crystal & space group & method & remark & result & measured \\
\hline
Zr$_{2}$Hf$_{4}$C$_{5}$N & C2 & MACE-MPA-0 (machine-learned potential) & - & modulus of rigidity (Hill average) 200.8 GPa; polycrystalline Young's modulus (Hill) 488.0 GPa; maximum zone-centre vibrational frequency of the computational cell 673.5 cm⁻¹; excess enthalpy over a mechanical mixture of Immm ZrHf$_{2}$N$_{3}$ and Immm ZrHf$_{2}$C$_{3}$ -36.48 meV atom⁻¹ & - \\
Pd4Te5Se3 & R3 & PET-OMAD-S (machine-learned potential) & - & modulus of rigidity (Hill average) 23.94 GPa; polycrystalline Young's modulus (Hill) 65.58 GPa; maximum zone-centre vibrational frequency of the computational cell 189.4 cm⁻¹; excess enthalpy over a mechanical mixture of Pa-3 PdTe$_{2}$ and Pa-3 PdSe$_{2}$ 5.163 meV atom⁻¹; ν$_{H}$ 0.369; polycrystalline longitudinal sound velocity 3.769 km s⁻¹ & - \\
SrLa2O4 & Cmcm & DFT (PBE) & - & modulus of rigidity (Hill average) 23.05 GPa; polycrystalline Young's modulus (Hill) 63.73 GPa; ν$_{H}$ 0.383; polycrystalline longitudinal sound velocity 4.585 km s⁻¹; transverse elastic wave velocity in the polycrystal 2.000 km s⁻¹; θ$_{D}$ from elastic constants 258.1 K & - \\
Nb$_{3}$W & Fm-3m & PET-MAD-S 1.6 (machine-learned potential) & - & modulus of rigidity (Hill average) 28.82 GPa; polycrystalline Young's modulus (Hill) 80.89 GPa; maximum zone-centre vibrational frequency of the computational cell 194.5 cm⁻¹; mixing energy relative to Nb and W in the Im-3m structure -11.66 meV atom⁻¹; ν$_{H}$ 0.403; polycrystalline longitudinal sound velocity 4.034 km s⁻¹ & - \\
ordered In$_{0.5}$Al$_{0.25}$Ga$_{0.25}$Se$_{0.5}$Te$_{0.5}$ & Pm & PET-OMat-S+D3(BJ) (machine-learned potential) & - & modulus of rigidity (Hill average) 15.18 GPa; polycrystalline Young's modulus (Hill) 38.55 GPa; maximum zone-centre vibrational frequency of the computational cell 346.3 cm⁻¹; excess enthalpy over a mechanical mixture of Pm InGaSeTe and Pm InAlSeTe 15.09 meV atom⁻¹; ν$_{H}$ 0.269 & - \\
Cu$_{3}$In$_{2}$AlO$_{6}$ & C2/m & SevenNet-0 (machine-learned potential) & - & modulus of rigidity (Hill average) 36.76 GPa; polycrystalline Young's modulus (Hill) 101.1 GPa; ν$_{H}$ 0.375; polycrystalline longitudinal sound velocity 5.605 km s⁻¹; transverse elastic wave velocity in the polycrystal 2.506 km s⁻¹; θ$_{D}$ from elastic constants 359.4 K & - \\
ordered SrZr$_{0.5}$Ti$_{0.5}$O$_{3}$ & P4/m & rigid-ion Morse (force field) & - & modulus of rigidity (Hill average) 95.84 GPa; polycrystalline Young's modulus (Hill) 240.1 GPa; maximum zone-centre vibrational frequency of the computational cell 927.7 cm⁻¹; ν$_{H}$ 0.253; polycrystalline longitudinal sound velocity 7.475 km s⁻¹; transverse elastic wave velocity in the polycrystal 4.301 km s⁻¹ & - \\
Hg2Zn2Se2TeS & R3m & Stillinger-Weber (force field) & - & modulus of rigidity (Hill average) 25.30 GPa; polycrystalline Young's modulus (Hill) 67.40 GPa; C$_{11}$ 107.6 GPa; C$_{12}$ 53.30 GPa; C$_{13}$ 44.53 GPa; C$_{33}$ 103.0 GPa & - \\
FeCo2Pt3 & C2/m & EAM (force field) & - & modulus of rigidity (Hill average) 62.54 GPa; polycrystalline Young's modulus (Hill) 171.9 GPa; ν$_{H}$ 0.374; polycrystalline longitudinal sound velocity 4.366 km s⁻¹; transverse elastic wave velocity in the polycrystal 1.956 km s⁻¹; θ$_{D}$ from elastic constants 280.5 K & - \\
ordered K$_{0.5}$Na$_{0.5}$Al$_{0.5}$Ga$_{0.5}$Te$_{2}$ & I222 & PET-OMAD-S+D3(BJ) (machine-learned potential) & - & modulus of rigidity (Hill average) 17.72 GPa; polycrystalline Young's modulus (Hill) 43.95 GPa; maximum zone-centre vibrational frequency of the computational cell 314.3 cm⁻¹; excess enthalpy over a mechanical mixture of I422 KNaAl$_{2}$Te$_{4}$ and I422 KNaGa$_{2}$Te$_{4}$ 0.896 meV atom⁻¹; ν$_{H}$ 0.240; polycrystalline longitudinal sound velocity 3.180 km s⁻¹ & - \\
SnSiO4 & I41md & MACE-MPA-0+D3(BJ) (machine-learned potential) & - & modulus of rigidity (Hill average) 89.93 GPa; polycrystalline Young's modulus (Hill) 237.3 GPa; C$_{11}$ 419.8 GPa; C$_{12}$ 10.22 GPa; C$_{13}$ 161.9 GPa; C$_{33}$ 558.4 GPa & - \\
Ca$_{3}$LaIn$_{4}$ & I-4m2 & PET-OMat-S (machine-learned potential) & - & modulus of rigidity (Hill average) 21.28 GPa; polycrystalline Young's modulus (Hill) 53.53 GPa; maximum zone-centre vibrational frequency of the computational cell 185.3 cm⁻¹; excess enthalpy over a mechanical mixture of I4/mmm CaIn and I4/mmm LaIn 0.752 meV atom⁻¹; ν$_{H}$ 0.258; polycrystalline longitudinal sound velocity 3.594 km s⁻¹ & - \\
NbTi$_{3}$C$_{4}$ & R-3m & PET-MAD-S 1.6 (machine-learned potential) & - & modulus of rigidity (Hill average) 176.8 GPa; polycrystalline Young's modulus (Hill) 428.3 GPa; C$_{11}$ 481.1 GPa; C$_{12}$ 126.2 GPa; C$_{13}$ 140.4 GPa; C$_{33}$ 447.8 GPa & Ti0.75Nb0.25C (alloy, Fm-3m): Young's modulus 497 GPa (nanoindentation) \\
lonsdaleite (C) & - & DFT (r2SCAN) & - & modulus of rigidity (Hill average) 554.0 GPa; polycrystalline Young's modulus (Hill) 1179 GPa; C$_{11}$ 1244 GPa; C$_{12}$ 94.36 GPa; C$_{13}$ 7.34 GPa; C$_{33}$ 1352 GPa & C (diamond, Fd-3m): shear modulus 534.3 GPa (Brillouin scattering), Young's modulus 1200 GPa (natural diamond) \\
wurtzite AlP & P6$_{3}$mc & GFN1-xTB (tight binding) & - & modulus of rigidity (Hill average) 36.70 GPa; polycrystalline Young's modulus (Hill) 93.19 GPa; C$_{11}$ 121.7 GPa; C$_{12}$ 47.28 GPa; C$_{13}$ 32.50 GPa; C$_{33}$ 138.9 GPa & - \\
In3PSb2 & Imm2 & DFT (PBEsol) & doubtful & modulus of rigidity (Hill average) 23.56 GPa; polycrystalline Young's modulus (Hill) 60.91 GPa; ν$_{H}$ 0.292; Vickers hardness (empirical model) 3.558 GPa; polycrystalline longitudinal sound velocity 3.830 km s⁻¹; transverse elastic wave velocity in the polycrystal 2.074 km s⁻¹ & - \\
ordered Y$_{2}$Hf$_{1.5}$Zr$_{0.5}$O$_{7}$ & R-3m & SevenNet-l3i5 (machine-learned potential) & - & modulus of rigidity (Hill average) 90.33 GPa; polycrystalline Young's modulus (Hill) 230.0 GPa; maximum zone-centre vibrational frequency of the computational cell 768.8 cm⁻¹; excess enthalpy over a mechanical mixture of Fd-3m Y$_{2}$Hf$_{2}$O$_{7}$ and Fd-3m Y$_{2}$Zr$_{2}$O$_{7}$ -0.110 meV atom⁻¹; ν$_{H}$ 0.273; polycrystalline longitudinal sound velocity 6.509 km s⁻¹ & - \\
Mg$_{6}$SiSn$_{2}$ & Immm & DFT (PBE) & doubtful & modulus of rigidity (Hill average) 31.81 GPa; polycrystalline Young's modulus (Hill) 77.19 GPa; ν$_{H}$ 0.213; polycrystalline longitudinal sound velocity 5.319 km s⁻¹; transverse elastic wave velocity in the polycrystal 3.212 km s⁻¹; θ$_{D}$ from elastic constants 363.4 K & - \\
ordered Si$_{0.875}$Ge$_{0.125}$ & P-43m & AM05 & - & modulus of rigidity (Hill average) 60.64 GPa; polycrystalline Young's modulus (Hill) 148.5 GPa; mixing energy relative to Si and Ge in the Fd-3m structure 7.958 meV atom⁻¹; ν$_{H}$ 0.224; Vickers hardness (empirical model) 9.157 GPa; polycrystalline longitudinal sound velocity 7.894 km s⁻¹ & - \\
ordered Sr$_{0.75}$Ca$_{0.25}$Mg$_{2}$ & P3m1 & PET-MAD-S 1.6 (machine-learned potential) & - & modulus of rigidity (Hill average) 16.83 GPa; polycrystalline Young's modulus (Hill) 41.28 GPa; maximum zone-centre vibrational frequency of the computational cell 238.6 cm⁻¹; excess enthalpy over a mechanical mixture of P63/mmc SrMg$_{2}$ and P63/mmc CaMg$_{2}$ 2.148 meV atom⁻¹; ν$_{H}$ 0.226; polycrystalline longitudinal sound velocity 4.648 km s⁻¹ & - \\
Ga$_{2}$Al$_{4}$P$_{3}$Sb$_{3}$ & Pm & r2SCAN+D3(BJ) & - & modulus of rigidity (Hill average) 40.96 GPa; polycrystalline Young's modulus (Hill) 102.9 GPa; maximum zone-centre vibrational frequency of the computational cell 427.1 cm⁻¹; ν$_{H}$ 0.256; Vickers hardness (empirical model) 6.186 GPa; polycrystalline longitudinal sound velocity 5.571 km s⁻¹ & - \\
KRb3SeS4 & R3m & MACE-MPA-0 (machine-learned potential) & - & modulus of rigidity (Hill average) 5.95 GPa; polycrystalline Young's modulus (Hill) 15.49 GPa; maximum zone-centre vibrational frequency of the computational cell 297.9 cm⁻¹; ν$_{H}$ 0.302; polycrystalline longitudinal sound velocity 2.820 km s⁻¹; transverse elastic wave velocity in the polycrystal 1.501 km s⁻¹ & - \\
CuInS2 & Ama2 & SevenNet-0+D3(BJ) (machine-learned potential) & - & modulus of rigidity (Hill average) 15.50 GPa; polycrystalline Young's modulus (Hill) 43.12 GPa; maximum zone-centre vibrational frequency of the computational cell 321.6 cm⁻¹; ν$_{H}$ 0.391; polycrystalline longitudinal sound velocity 4.228 km s⁻¹; transverse elastic wave velocity in the polycrystal 1.790 km s⁻¹ & - \\
Ga2Al2SnO8 & C2/m & MACE-MPA-0 (machine-learned potential) & - & modulus of rigidity (Hill average) 75.03 GPa; polycrystalline Young's modulus (Hill) 191.9 GPa; ν$_{H}$ 0.279 & - \\
ordered Cd$_{0.25}$Mg$_{0.75}$O & Amm2 & MACE-MPA-0+D3(BJ) (machine-learned potential) & - & modulus of rigidity (Hill average) 29.13 GPa; polycrystalline Young's modulus (Hill) 79.57 GPa; maximum zone-centre vibrational frequency of the computational cell 587.0 cm⁻¹; ν$_{H}$ 0.366; polycrystalline longitudinal sound velocity 6.002 km s⁻¹; transverse elastic wave velocity in the polycrystal 2.761 km s⁻¹ & - \\
ordered Si$_{1.75}$Ge$_{1.25}$N$_{4}$ & P1 & MACE-MPA-0 (machine-learned potential) & - & modulus of rigidity (Hill average) 107.3 GPa; polycrystalline Young's modulus (Hill) 270.8 GPa; ν$_{H}$ 0.261 & - \\
Cu3BrI2 & Imm2 & PET-OMAD-S (machine-learned potential) & - & modulus of rigidity (Hill average) 14.55 GPa; polycrystalline Young's modulus (Hill) 39.82 GPa; ν$_{H}$ 0.368; polycrystalline longitudinal sound velocity 3.451 km s⁻¹; transverse elastic wave velocity in the polycrystal 1.578 km s⁻¹; θ$_{D}$ from elastic constants 181.5 K & - \\
chalcopyrite LiGaSe$_{2}$ & - & MACE-MPA-0 (machine-learned potential) & - & modulus of rigidity (Hill average) 17.58 GPa; polycrystalline Young's modulus (Hill) 44.44 GPa; C$_{11}$ 43.97 GPa; C$_{12}$ 18.60 GPa; C$_{13}$ 28.01 GPa; C$_{33}$ 50.66 GPa & - \\
L12 Pd$_{3}$Pt & - & DFT (PBE) & - & modulus of rigidity (Hill average) 48.14 GPa; polycrystalline Young's modulus (Hill) 133.1 GPa; mixing energy relative to Pt and Pd in the Fm-3m structure -20.56 meV atom⁻¹; ν$_{H}$ 0.383; polycrystalline longitudinal sound velocity 4.265 km s⁻¹; transverse elastic wave velocity in the polycrystal 1.859 km s⁻¹ & - \\
Pt$_{3}$Au$_{2}$Cu & C2/m & MACE-MPA-0 (machine-learned potential) & - & modulus of rigidity (Hill average) 46.88 GPa; polycrystalline Young's modulus (Hill) 130.2 GPa & - \\
FeCoPdNi & Pmmm & MACE-MPA-0 (machine-learned potential) & - & modulus of rigidity (Hill average) 90.74 GPa; polycrystalline Young's modulus (Hill) 233.3 GPa; ν$_{H}$ 0.285 & - \\
MnFeNiPt$_{5}$ & Immm & PET-OMat-S (machine-learned potential) & - & modulus of rigidity (Hill average) 90.05 GPa; polycrystalline Young's modulus (Hill) 229.7 GPa; maximum zone-centre vibrational frequency of the computational cell 224.4 cm⁻¹; excess enthalpy over a mechanical mixture of Fm-3m MnFeNi$_{6}$ and Fm-3m MnFePt$_{6}$ -14.96 meV atom⁻¹; ν$_{H}$ 0.275; polycrystalline longitudinal sound velocity 4.203 km s⁻¹ & - \\